InGa<sub>3</sub>As<sub>3</sub>N (No. 6), +1.2% uniaxial strain along [001] | r2SCAN | lattice constant a: 6.327 Å | lattice constant b: 3.878 Å | lattice constant c: 6.788 Å | density: 5.612 g/cm³ | mean distance to the nearest neighbour: 2.233 Å | shortest distance from N to its first shell of neighbours: 1.970 Å
NbIr (P4/mmm), -0.8% biaxial strain in the (110) plane | HSE06 | density of states within about 0.2 eV of the Fermi level: 0.658 states/eV per atom | mean Fermi velocity: 7.327 10⁵ m/s | energy relative to the unstrained cell: 2.829 meV/atom | mean in-plane stress, positive in tension: -3.623 GPa
Al<sub>4</sub>PAs<sub>3</sub> (No. 115) | PBEsol+D3(BJ) (remark: without LO-TO splitting) | top optical phonon: 438 cm⁻¹
hafnium tin platinum selenide HfSnPtSe<sub>6</sub> (No. 146), +2.4% biaxial strain in the (0001) plane, other dimensions held | r2SCAN+rVV10 | energy relative to the unstrained cell: 11.59 meV/atom | mean in-plane stress, positive in tension: 2.972 GPa
indium aluminum nitride InAl<sub>6</sub>N<sub>7</sub> (No. 160) | PET-OMat-S+D3(BJ) (machine-learned potential) | energy of formation: -1.26 eV per atom
VRh<sub>2</sub>Ga intermetallic (No. 123) | r2SCAN | energy of formation: -0.59 eV per atom
1T-PdSe<sub>2</sub>, at 15 GPa | PBEsol | volume: 16.8 Å³ per atom [experiment: PdSe2 (Pbca) at ambient pressure: volume = 21.20 Å³/atom (diffraction)]
Al2SSe2 (Imm2) | PBEsol | hole mass (harmonic mean over directions): 1.152 m_e | shear modulus (Hill average): 20.18 GPa | Young's modulus (Hill average): 49.70 GPa | Poisson's ratio (Hill average): 0.231 | longitudinal speed of sound in a polycrystal: 4.103 km/s
rubidium silver yttrium chloride RbAg<sub>2</sub>YCl<sub>6</sub> (No. 148), on the lattice of KAg2YCl6 | r2SCAN (remark: without LO-TO splitting) | top optical phonon: 260 cm⁻¹
RbPN<sub>2</sub> (No. 227) | PBEsol (remark: doubtful) | hole mass (harmonic mean over directions): 0.700 m_e
LaPbSbO6 (P312), -1% biaxial strain in the (11-20) plane | DD-RSH-CAM | computed smallest direct gap: 5.110 eV
magnesium beryllium zinc sulfide MgBe<sub>2</sub>ZnS<sub>4</sub> (No. 111), +1% biaxial strain in the (001) plane | HSE06 | strain normal to the (001) plane: -0.968 %
W<sub>2</sub>SiGe (No. 10) | PET-OMAD-S (machine-learned potential) (remark: without LO-TO splitting) | top optical phonon: 380 cm⁻¹
indium aluminum nitride In<sub>2</sub>AlN<sub>3</sub> (No. 164), -0.8% biaxial strain in the (0001) plane | SCAN | energy relative to the unstrained cell: 2.893 meV/atom | mean in-plane stress, positive in tension: -4.350 GPa
Sr<sub>2</sub>CuO<sub>2</sub>Se (No. 123) | SevenNet-0 (machine-learned potential) | volume: 18.3 Å³ per atom
radium barium strontium selenide Ra<sub>2</sub>Ba<sub>3</sub>SrSe<sub>6</sub> (No. 8) | PBEsol (remark: doubtful: it relaxed to a cell whose proportions differ from the given one's by over 8%) | bulk modulus: 40 GPa
α-B<sub>6</sub>O | optPBE-vdW | computed band gap: 2.02 eV
WPt<sub>3</sub> intermetallic (No. 194) | PET-OMat-S (machine-learned potential) | volume: 15.6 Å³ per atom
AgCu2Al4 (Cmmm) | LDA | computed band gap: 0.00 eV
CaAg2Cu4 (I4/mmm) | HSE06 | density of states within about 0.2 eV of the Fermi level: 0.260 states/eV per atom
Ga<sub>4</sub>SeTe<sub>5</sub> (No. 166) | r2SCAN+SOC (remark: doubtful: it includes the strain energy of another functional's geometry) | energy of formation: -0.23 eV per atom
Co<sub>4</sub>Al<sub>3</sub>Sn intermetallic (No. 123) | MACE-MPA-0 (machine-learned potential) (remark: without LO-TO splitting) | top optical phonon: 357 cm⁻¹
Zr<sub>2</sub>TiGa intermetallic (No. 123) | r2SCAN | density of states within about 0.2 eV of the Fermi level: 0.839 states/eV per atom | mean Fermi velocity: 2.882 10⁵ m/s | Drude plasma energy (mean over directions): 3.891 eV | Drude plasma energy (in the basal plane): 3.938 eV | Drude plasma energy (along c): 3.796 eV | resistivity times mean free path, ρλ (mean over directions): 12.35 10⁻¹⁶ Ω m²
indium tantalum oxide InTaO<sub>4</sub> (No. 65) | SG4 | lowest optical phonon at the zone centre (negative if imaginary): 50.03 cm⁻¹
InGaAsSb (No. 9) | LDA | lowest optical phonon at the zone centre (negative if imaginary): 50.30 cm⁻¹
ruthenium zinc germanide Ru<sub>3</sub>ZnGe<sub>2</sub> (No. 123) | r2SCAN | volume: 13.5 Å³ per atom
rock salt CdO, -0.75% biaxial strain in the (110) plane | r2SCAN | density: 8.243 g/cm³ | mean distance to the nearest neighbour: 2.335 Å | shortest distance from O to its first shell of neighbours: 2.335 Å | longest distance from O to its first shell of neighbours: 2.354 Å | strain normal to the (110) plane: 0.793 % [experiment: unstrained CdO (rock-salt, Fm-3m): density = 8.15 g/cm³]
BaTeF<sub>6</sub> (No. 225) | BEEF-vdW (remark: doubtful: it includes the strain energy of another functional's geometry) | energy of formation: -2.87 eV per atom
Ca2Y4SO7 (R3m), on the lattice of Ca2In4SO7 | DSH | computed band gap: 5.84 eV
magnesium mercury telluride MgHgTe<sub>2</sub> (No. 115), +0.5% biaxial strain in the (001) plane | BLYP | lowest optical phonon at the zone centre (negative if imaginary): 29.07 cm⁻¹
BaSiO<sub>3</sub> (No. 166) | r2SCAN | lowest optical phonon at the zone centre (negative if imaginary): 110.9 cm⁻¹ | mean electronic relative permittivity: 3.664 | long-wavelength refractive index (mean over directions): 1.914 | birefringence (extraordinary less ordinary index): -0.020 [experiment: BaSiO3 (P212121): refractive index = 1.67]
cesium rubidium silver selenide CsRbAg<sub>2</sub>Se<sub>2</sub> (No. 99) | PBEsol | energy of formation: -0.63 eV per atom